Calculated properties

- groutite (HMnO2): MACE-MPA-0 (machine-learned potential) (remark: doubtful: the cell's symmetry or starting geometry may have kept it from a lower structure) volume per atom 8.9 Å^3/atom [observed: volume 8.72 Å³/atom (diffraction)]
- MgCo6Sn6 [P6/mmm]: PBE density of states within about 0.4 eV of the Fermi energy 0.771 states/eV per atom